formula	symmetry	case	method	remark	result	experiment
MnCo2In intermetallic	Fm-3m, No. 225	-	DFT-r2SCAN	-	bulk modulus B 121 GPa	-
tantalum platinum silicide TaPtSi	Pnma, No. 62	-	DFT-r2SCAN	-	V/N 15.1 Å³ per atom	-
TiPd2 intermetallic	I4/mmm, No. 139	uniaxial strain ∥ [100]: +3%	MEAM (force field)	-	V/N 15.1 Å³ per atom	-
rock-salt indium phosphide	Fm-3m, No. 225	under biaxial strain of -1.5% in the (001) plane	DFT (LDA)	-	V/N 19.4 Å³ per atom	unstrained InP (F-43m): volume = 25.41 Å³/atom (diffraction)
CaBAsO5	P3121, No. 152	with the lattice vectors of CaBPO5	DFT-PBEsol	doubtful	directional harmonic mean hole mass ⟨1/m_h*⟩⁻¹ 1.361 m_0	-
Sc2SeTe2	R3m, No. 160	under biaxial strain of +2.4% in the (0001) plane	DFT-HSE06	-	theoretical E_g (direct) 1.829 eV	-
Cu5Fe	Cmmm	-	DFT-r2SCAN	-	θ_D from elastic constants 369.6 K	-
orthorhombic antiperovskite Ca3SiO	Pnma, No. 62	uniaxial strain ∥ [100]: -0.75%	DFT-HSE06	-	theoretical E_g (direct) 0.636 eV; strain energy E_s 0.499 meV/atom; uniaxial stress σ (positive in tension) -0.949 GPa	unstrained Ca3SiO (Pnma): band gap = 0.87 eV (powder, diffuse reflectance)
ordered PbS0.2Se0.8	C2/m, No. 12	+2% (001) biaxial strain, out-of-plane dimension fixed	GFN1-xTB (tight binding)	-	strain energy E_s 15.43 meV/atom; average in-plane normal stress (+ tensile, − compressive) 4.674 GPa	-
Ag3Cu7 intermetallic	C2/m, No. 12	-	PET-MAD-S 1.6 (machine-learned potential)	without LO-TO splitting	highest Γ-point phonon frequency 214 cm⁻¹	-
Nb6MnTl intermetallic	Pm-3, No. 200	-	DFT-r2SCAN	-	bulk modulus B 184 GPa	-
SrPd3Ge	Imma	-	r2SCAN+rVV10	-	D(E) averaged from about 0.2 eV below to about 0.2 eV above E_F 0.399 states/eV per atom	-
La2Zn2SiGe	P-6m2, No. 187	-	DFT-PBEsol	-	D(E) averaged from about 0.2 eV below to about 0.2 eV above E_F 0.739 states/eV per atom	-
Al3P2Sb	Immm, No. 71	with the lattice vectors of Al3As2Sb	MVS	-	D(E) averaged from about 0.2 eV below to about 0.2 eV above E_F 0.185 states/eV per atom	-
NiAs-type IrSn	-	at 12 GPa	DFT-r2SCAN	-	lattice parameter a 3.900 Å; c lattice constant 5.569 Å; ρ_calc 14.08 g/cm3; average distance from each atom to its closest neighbor 2.647 Å; shortest Sn nearest-neighbour distance 2.647 Å; maximum first-shell bond length around tin 2.647 Å	IrSn (NiAs type, P63/mmc) at ambient pressure: a = 3.988, c = 5.567 Å (298 K)
ordered InAs0.5P0.5	Cm, No. 8	-	DFT-r2SCAN	-	theoretical bandgap energy 0.53 eV	-